Calculated properties

cubic Gd2O3 (gadolinium sesquioxide) [Ia-3] by HSEsol => V/N 15 Å^3/atom [observed: volume = 15.70 Å³/atom (diffraction)]